Calculated properties

Compound	Symmetry	System	Functional	Average volume per atom [Å^3/atom]	experiment
AlB$_3$N$_4$	P$\bar{4}$m2	(100) in-plane biaxial strain of -0.75%	MACE-MPA-0 (machine-learned potential)	6.9	-
indium phosphide (InP)	-	pressure: 6 GPa	PBEsol	23.6	InP (F-43m) at ambient pressure: volume 25.27 Å³/atom (diffraction)
germanium carbide (GeC)	R$\bar{3}$m	+3% uniaxial strain parallel to [1$\bar{1}$00]	PET-MAD-S 1.6 (machine-learned potential)	12.5	-
lanthanum hexaboride (LaB$_6$)	Pm$\bar{3}$m	+1% uniaxial strain parallel to [001]	PBEsol	10.2	unstrained LaB6 (Pm-3m): volume 10.26 Å³/atom (diffraction)